Computed values

ScGa(BO3)2 (space group R-3, No. 148)
functional: DFT-r2SCAN
mean atomic volume: 9.3 Å³/atom

kesterite CZGeS
functional: r²SCAN+rVV10
mean atomic volume: 18.3 Å³/atom

YCoGe (space group Pnma)
functional: r²SCAN+rVV10
mean atomic volume: 17.6 Å³/atom

Ag8MnAl7Te16 (space group I-4, No. 82)
functional: HSEsol
mean atomic volume: 29.9 Å³/atom

BaLa3Sc4O11(OH) (space group Pm)
functional: DFT-HSE06
mean atomic volume: 13.0 Å³/atom

NaCd2In6 (space group P4_2/mnm, No. 136)
functional: r²SCAN+rVV10
mean atomic volume: 24.4 Å³/atom

GdCuS2 (space group P2_1/c, No. 14)
functional: DFT-HSE06
mean atomic volume: 19.1 Å³/atom
experiment: volume 18.79 Å³/atom (diffraction)

NaErGeO4 (space group Pnma)
functional: DFT-HSE06
mean atomic volume: 13.6 Å³/atom

Sr2MnAs2 (space group Cmc2_1, No. 36)
functional: DFT-r2SCAN
mean atomic volume: 27.9 Å³/atom

ZnHfN2 (space group P3m1, No. 156)
functional: DFT-HSE06
mean atomic volume: 12.1 Å³/atom

Sn6SiO8 (space group P2_1, No. 4)
functional: DFT-r2SCAN
mean atomic volume: 19.0 Å³/atom
experiment: Sn6SiO8 (P63mc): volume 18.77 Å³/atom (diffraction)

SrLa4ON4 (space group I4/m, No. 87)
functional: DFT-r2SCAN
mean atomic volume: 18.5 Å³/atom

Mg3PdAl4(HPO4)4(PO4)4·8H2O (space group P1, No. 1)
functional: DFT-r2SCAN
mean atomic volume: 10.0 Å³/atom

La8Zn7C8Bi (space group Cm, No. 8)
functional: DFT-r2SCAN
mean atomic volume: 20.9 Å³/atom

Dy2AuBi4 (space group P-4m2, No. 115)
functional: r²SCAN+rVV10
mean atomic volume: 28.1 Å³/atom

MnCoGe (space group P6_3mc, No. 186)
functional: DFT-r2SCAN
mean atomic volume: 12.8 Å³/atom